Calculated properties

TPSSh predicts that NaSrSb (P63/mmc) (-0.5% uniaxial strain along [1-100]) has a calculated minimum direct band gap of 0.338 eV, an E(ε) − E(0) of 0.053 meV atom⁻¹ and a uniaxial stress (tension positive) of -0.086 GPa. GW (G₀W₀@r2SCAN) gives ordered Ga0.75Al0.25Se0.625S0.375 (P3m1, no. 156) (at 4 GPa) a calculated minimum direct band gap of 2.791 eV. M11 predicts that ordered K0.75Na0.25NbO3 (Im-3m, no. 229) (-1.2% biaxial strain in the (111) plane) has a calculated minimum direct band gap of 8.339 eV. MS2 predicts that CdZnSnO4 (Pmma) (-3% uniaxial strain along [001]) has a calculated minimum direct band gap of 0.883 eV. Experiment gives GaSe (P63mc) a band gap of 3.5 eV (film, 1 layer, 77 K, scanning tunnelling spectroscopy). LDA predicts that delta-GaSe (P63mc, no. 186) (+4.5% shear strain between [1-100] and [11-20]) has a calculated minimum direct band gap of 0.705 eV. RS-DDH gives Ca5Bi2O2 (P4/mmm, no. 123) (+3.6% biaxial strain in the (001) plane) a calculated minimum direct band gap of 1.423 eV and an optical transition energy (median) of 4.217 eV. vdW-DF2 gives SrAl2S4 (I422, no. 97) a calculated minimum direct band gap of 3.656 eV. r2SCAN0 gives MgBe2Zn2S5 (R3m) (-3% biaxial strain in the (10-10) plane) a calculated minimum direct band gap of 5.131 eV. HSE predicts that ordered Ba0.5Ca0.5Al2O4 (Pm, no. 6) (-2.25% biaxial strain in the (100) plane) has a calculated minimum direct band gap of 6.310 eV, an optical transition energy (median) of 14.16 eV and a mean in-plane stress σ_∥ (positive = tensile) of -6.957 GPa. Experimentally, unstrained ZnS (4H, P63mc) has a band gap of 3.85 eV. GW (G₀W₀@r2SCAN) gives 4H-ZnS (P63mc) (+1% biaxial strain in the (11-20) plane) a calculated minimum direct band gap of 3.406 eV and an optical transition energy (median) of 7.628 eV. vdW-DF2 predicts that Ca2TeF2 (P-3m1, no. 164) (-0.5% biaxial strain in the (11-20) plane) has a calculated minimum direct band gap of 1.382 eV. GGA-PBEsol predicts that pyrochlore-type La2Zr2O7 (+2.4% biaxial strain in the (111) plane) has a calculated minimum direct band gap of 3.813 eV. HSE predicts that Mg2Pb5Se2Te5 (R3m) has a calculated minimum direct band gap of 0.967 eV. MS1 gives ordered Mg0.4Cd0.6S (I-4m2, no. 119) a calculated minimum direct band gap of 2.410 eV. sX-LDA predicts that ordered FrNa0.5Li0.5Se (P-4m2, no. 115) (-3% uniaxial strain along [100]) has a calculated minimum direct band gap of 2.214 eV and an optical transition energy (median) of 5.746 eV. rVV10 gives C3H4I2O2 (P21/c, no. 14) (at 1 GPa) a calculated minimum direct band gap of 2.340 eV. LC-ωPBE predicts that Zn2Si2As3P (C2) has a calculated minimum direct band gap of 5.943 eV. TM predicts that NaSnF2Cl (P21/m, no. 11) has a calculated minimum direct band gap of 3.653 eV. DD-r2SCANH gives KMgIrCl6 (P312, no. 149) a calculated minimum direct band gap of 5.651 eV and an optical transition energy (median) of 12.65 eV. N12 gives ordered Zn0.25Cd0.75S0.25Te0.75 (P3m1, no. 156) a calculated minimum direct band gap of 0.190 eV. r2SCAN+D4 gives CN6O (Pnma, no. 62) (+2.25% biaxial strain in the (001) plane) a calculated minimum direct band gap of 3.983 eV. LDA gives SnGe2SeTe2 (Cm, no. 8) (+1.5% uniaxial strain along [010]) a calculated minimum direct band gap of 0.366 eV. HSE predicts that PdGa2F8 (C2/m, no. 12) (at 4 GPa) has a calculated minimum direct band gap of 2.826 eV. HSEsol gives AgSbF6 (Fm-3m) a calculated minimum direct band gap of 3.272 eV. r2SCAN0 predicts that PS (P-3m1, no. 164) has a calculated minimum direct band gap of 1.146 eV. WC gives In4GaP4As (I-4m2) a calculated minimum direct band gap of 0.420 eV. r2SCAN+rVV10 gives titanite-type CaGe2O5 (C2/c) (-1.2% biaxial strain in the (100) plane) a calculated minimum direct band gap of 3.641 eV. HSE predicts that ordered SnS0.2Te0.8 (Imm2, no. 44) has a calculated minimum direct band gap of 0.374 eV. EV93 gives Hf2Ag2ZnF14 (C2/m) (at 2.5 GPa) a calculated minimum direct band gap of 0.833 eV. GGA-PBEsol predicts that PbMg2SeTe2 (P3m1) (at 2 GPa) has a calculated minimum direct band gap of 1.069 eV. r²SCAN gives V4Co5P5 (I-4, no. 82) a calculated minimum direct band gap of 0.912 eV. HSE predicts that Cs2TiClBr5 (I4mm) has a calculated minimum direct band gap of 2.755 eV.